Calculations on CsCl-type cesium iodide (Pm-3m, #221) (geometry: r2SCAN-rVV10) with G0W0 and the Bethe-Salpeter equation, for the lowest exciton, which may be dark or indirect (remark: estimated for the indirect exciton, with the direct one at 5.87 eV) yield a computed optical band gap energy of 5.78 eV. Measurements on CsI (Pm-3m) find a band gap of 6.2 eV.
Calculations on GaYBa2Te5 (Cmc21, #36) with optB86b-vdW yield a mean atomic volume of 35 Å³ per atom. Experimentally, it has a volume of 34.73 Å³/atom (153 K, diffraction).
Calculations on BaV6O11 (P63/mmc) with rVV10 yield a length of lattice vector a of 5.865 Å and a c-axis length of 13.329 Å.
With HSE06+D3, we obtain for BaHgSe2 (Pmc21) a mean atomic volume of 30 Å³ per atom. Experimentally, it has a volume of 30.76 Å³/atom (153 K, diffraction).
Calculations on Mn2BaSb2 (I4/mmm, #139) with PBEsol yield an enthalpy of formation of -0.3 eV atom⁻¹.
Calculations on SiI4 (Pa-3) with rev-vdW-DF2 yield an enthalpy of formation of -0.3 eV atom⁻¹. Measurements on SiI4 (Pa-3) find a formation enthalpy of -189.5 kJ/mol (298 K).
Calculations on CsOs2O6 (Fd-3m) with r2SCAN0 yield an Os spin moment of 1.07 μB.
With PBE+U, we obtain for MgFe2O4 (magnesium ferrite) (Imma, #74) (remark: the highest polar mode's) a frequency of the q = 0 transverse optical mode of 639 cm^-1.
With r2SCAN+rVV10, we obtain for rock-salt VO (Fm-3m) a longitudinal sound velocity of 7.53 km/s, a transverse sound velocity v_t of 4.18 km/s and a Debye temperature (Θ_D) of 619 K. In the lab, it shows a Debye temperature of 614 K.
Calculations on TlAgTe2 (I-4m2) with PBE yield a mean atomic volume of 30 Å³ per atom. Measurements on it find a volume of 29.23 Å³/atom (diffraction).
Calculations on A15 IrTi3 (Pm-3n, #223) with PBE yield a mean atomic volume of 16 Å³ per atom. Experimentally, it has a volume of 15.64 Å³/atom (diffraction).
Calculations on kesterite copper zinc germanium sulfide (I-4, #82) (geometry: r2SCAN) with LC-ωPBE yield a computed band-gap energy of 6.7 eV. Experimentally, Cu2ZnGeS4 (I-4) has a band gap of 2.25 eV (single crystal, spectroscopic ellipsometry at room temperature).
Calculations on TlTiO(PO4) (Pna21) with PBEsol (remark: of the electrons alone, at long wavelengths) yield a refractive index n of 2.14 and a linear birefringence of 0.0864.
Calculations on NaCl-type strontium oxide with HSE06+D3 yield a length of lattice vector a of 5.089 Å. In the lab, it shows a = 5.16 Å (rocksalt, 298 K).
With r2SCAN, we obtain for Li6Rb5B11O22 (C2, #5) a binding energy per atom relative to free atoms of 5.77 eV atom⁻¹.
With r2SCAN+rVV10, we obtain for BaCrO4 (barium chromate) (Pnma, #62) a binding energy per atom relative to free atoms of 5.52 eV atom⁻¹.